Calculated properties

We ran GGA-PBEsol on YFeNiSi2(100) (space group I-4m2) (5.8 Å film) (remark: doubtful) and found that its density of states within about 0.2 eV of the Fermi energy is 0.860 states/eV per atom.

When β-Ag2Te (space group P21/c) is calculated with r²SCAN (remark: doubtful), the density of states within about 0.4 eV of the Fermi energy is 0.038 states/eV per atom.

We ran GGA-PBE on PrCuO2(11-20) (space group R-3m) (3.7 Å film) and found that its WF is 2.78 eV.

We ran r²SCAN on CuAl3(111) (space group Pm-3m) (4.5 Å film) and found that its surface energy γ is 0.89 J/m².

When Li6CuAl (space group P-6m2) is calculated with PET-OMAD-S (machine-learned potential), the c44 is 8.60 GPa and the Poisson's ratio from the Hill-averaged bulk and shear moduli is 0.361.

We ran rigid-ion Morse (force field) on anatase-type zirconium dioxide (space group I4_1/amd) and found that its V/N is 14.2 Å³/atom. Experimentally, ZrO2 (P21/c) has a volume of 11.88 Å³/atom (diffraction).

When WNi(110) (space group P4/mmm) (7.5 Å film) is calculated with DFT-LDA (remark: doubtful: it includes the strain energy of another functional's geometry), the surface energy γ is 3.15 J/m².

When ZrW3O8 (space group P1) is calculated with GGA-PBE, the theoretical electronic band gap is 0.00 eV.